{"formula": "ilmenite TiFeO₃", "xc": "PBEsol", "volume [Å³ per atom]": 10.1, "experimental value": "volume 10.53 Å³/atom (diffraction)"}
{"formula": "tetragonal TaPtGe", "sg": "P4/nmm, No. 129", "case": "at 2 GPa", "xc": "PET-MAD-S 1.6 (machine-learned potential)", "volume [Å³ per atom]": 16.6}
{"formula": "trigonal GeSi₁₁", "sg": "P3m1, No. 156", "xc": "GFN1-xTB (tight binding)", "volume [Å³ per atom]": 22.2}
{"formula": "A15 V₃Co", "xc": "PBEsol", "volume [Å³ per atom]": 12.1}
{"formula": "Ni", "xc": "AM05", "volume [Å³ per atom]": 10.3, "experimental value": "volume 10.94 Å³/atom (293 K, diffraction)"}
{"formula": "monoclinic Ti₆TaVC₄", "sg": "Cm, No. 8", "case": "at 9 GPa", "xc": "r2SCAN", "volume [Å³ per atom]": 12.4}
{"formula": "cubic Er₃AlN", "sg": "Pm3̄m, No. 221", "xc": "PBEsol", "volume [Å³ per atom]": 21.0}
{"formula": "MgCd2SeTe2", "sg": "P3m1", "xc": "LDA", "volume [Å³ per atom]": 30.4}